DFT results

In3Sn (I4/mmm, no. 139) by MACE-MPA-0 (machine-learned potential) -> volume 27.3 Å3/atom
ordered TiGa0.5Al0.5 (Pmmm, no. 47) by GGA-PBE -> volume 16.0 Å3/atom
SrPbZrTiO6 (Pmm2, no. 25) by MACE-MPA-0+D3(BJ) (machine-learned potential) -> volume 13.7 Å3/atom
ordered Ga0.75Al0.25P0.75Sb0.25 (Pmm2, no. 25) by PET-OMat-S (machine-learned potential) -> volume 22.9 Å3/atom
HfTaN2 (P-6) by SevenNet-0 (machine-learned potential) -> volume 12.1 Å3/atom
FeCoNi (P2/m, no. 10) by EAM (force field) -> volume 11.2 Å3/atom
TaNb2Cr3N6 (P31m) by PET-OMat-S (machine-learned potential) -> volume 12.0 Å3/atom
La3AgSiS7 (P6_3, no. 173) by GGA-PBEsol -> volume 22.1 Å3/atom [measured: volume = 22.67 Å³/atom (293 K, diffraction)]
Hf3SnS8 (P-3m1) by rVV10 -> volume 23.1 Å3/atom
4H-SiC by GGA-PBE -> volume 10.5 Å3/atom [measured: SiC (R3m): volume = 10.35 Å³/atom (diffraction)]
Sr4Fe2NiPtO12 (I4/mmm) by SevenNet-l3i5 (machine-learned potential) -> volume 12.4 Å3/atom
ZnNi2O4 spinel by SevenNet-0 (machine-learned potential) -> volume 10.3 Å3/atom